DFT results

Compound; Symmetry; Case; Theory; Result; lab value
BiScTe₃; R3m; -; r2SCAN+rVV10; net magnetic moment 0.00 μB per atom; -
BaMn₂N₂; I4/mmm; -; r2SCAN; "density 6.28 g/cm³; energy above competing phases 12 meV/atom; cohesive energy 4.28 eV/atom"; -
Ni₄Al₆O₁₅(BO₃); Pm; -; r2SCAN; "density 4.28 g/cm³; energy above competing phases 101 meV/atom; cohesive energy 5.57 eV/atom"; -
CaZn₃Fe₈O₁₆; C2; transition: Curie; HSE06 fit to orders; "mean-field Curie temperature by the fit to orders in HSE06 506 K; Curie-Weiss temperature by the fit to orders in HSE06 -255 K; magnon bandwidth by the fit to orders in HSE06 120 meV; spin-wave stiffness by the fit to orders in HSE06 58 meV Å²"; -
Mn₃Zn; P4/nmm; -; r2SCAN; "largest atomic moment 3.82 μB; magnetisation 0.00 T; size of the spin polarisation at Fermi level 0.00 %; lead of parallel spins over the best other order -160 meV per magnetic atom"; -
Zr₃O₇; P-1; -; r2SCAN+rVV10; formation energy -3.38 eV per atom; -
Sc₂GeSe₅; P-1; -; r2SCAN+rVV10; "density 4.72 g/cm³; energy above competing phases 80 meV/atom; cohesive energy 4.52 eV/atom"; -
Ba2NiAlN3; Pca21; -; r2SCAN+rVV10; net magnetic moment 0.00 μB per atom; -
TiCd₂; P6/mmm; -; optB86b-vdW; net magnetic moment 0.00 μB per atom; -
Yb2MoN4; Fd-3m; -; r2SCAN; "largest atomic moment 0.78 μB; magnetisation 0.00 T; size of the spin polarisation at Fermi level 0.00 %; lead of parallel spins over the best other order -10 meV per magnetic atom"; -
PdCd; P4/mmm; -; r2SCAN+rVV10; net magnetic moment 0.00 μB per atom; -
BaBi₂O₆; P-31m; (10-11) surface plane; r2SCAN; surface energy 0.71 J/m²; -
CuMo₂F₈; P2/m; -; r2SCAN+U; "density 4.34 g/cm³; energy above competing phases 78 meV/atom"; -
Cd₂Cr₄TeS₇; R3m; (11-20) surface plane; r2SCAN; surface energy 1.03 J/m²; -
CeMnNi₄; F-43m; -; r2SCAN; "largest atomic moment 4.12 μB; magnetisation 0.71 T; size of the spin polarisation at Fermi level 49 %; lead of parallel spins over the best other order 100 meV per magnetic atom"; net moment = 0.823 μB/atom (at 2 K, by magnetisation measurements)
CoSnNbO₆; P-31c; -; r2SCAN+U+rVV10; formation energy -2.07 eV per atom; -
HfRuB2; Pnma; -; r2SCAN; volume 11.2 Å³ per atom; -
WMo2N; P21/m; -; r2SCAN; theoretical band gap 0.00 eV; -
Zn₅CN₂; P1; -; r2SCAN+rVV10; theoretical band gap 0.00 eV; -
Fe2P-type ZrO₂; -; -; r2SCAN; volume 10.0 Å³ per atom; ZrO2 (P21/c): volume = 11.88 Å³/atom (diffraction)
Li₂Ti₂NbN₅; C2/c; treated as non-magnetic; r2SCAN; volume 11.4 Å³ per atom; -
K₂Ba₂Fe₃Ru₅As₄P₄; P1; -; r2SCAN; "density 5.81 g/cm³; energy above competing phases 38 meV/atom; cohesive energy 4.53 eV/atom; states at Fermi level 0.31 per eV per atom"; -
TiMo₃B₈; R3m; -; r2SCAN; volume 8.9 Å³ per atom; -
Hf₂NbO₆; P2₁/c; -; r2SCAN; volume 11.3 Å³ per atom; -
BiCu3O4; P1; -; r2SCAN+rVV10; "density 7.21 g/cm³; energy above competing phases 93 meV/atom; cohesive energy 4.13 eV/atom; states at Fermi level 0.19 per eV per atom"; -
Mg₂WSe₅; P2₁/c; -; r2SCAN+rVV10; formation energy -0.89 eV per atom; -
GeB₂Se₅; P-1; -; r2SCAN+rVV10; formation energy -0.21 eV per atom; -
Lu₂Fe₄GeSiC₂; Amm2; -; r2SCAN; "largest atomic moment 1.96 μB; magnetisation 0.00 T; size of the spin polarisation at Fermi level 0.00 %; lead of parallel spins over the best other order -137 meV per magnetic atom"; -
AsN; P2₁3; -; r2SCAN; net magnetic moment 0.00 μB per atom; -
Fe₂O₃; R-3; -; r2SCAN+U; bulk modulus 172 GPa; Fe2O3 (R-3c): bulk modulus = 206.6 GPa (adiabatic)
LaCr₂Si₂; I4/mmm; -; r2SCAN; volume 18.7 Å³ per atom; -
W₂NiCu; P1; -; r2SCAN; volume 13.4 Å³ per atom; -